β-NaS (space group P63/mmc); DFT (r2SCAN) (remark: doubtful: it includes the strain energy of another functional's geometry); ΔE$_{f}$ -1.02 eV per atom; vs lab value: formation enthalpy -398 kJ/mol for Na2S2, or -1.03 eV/atom (powder, 298.15 K, experimental value quoted from the National Bureau of Standards tables)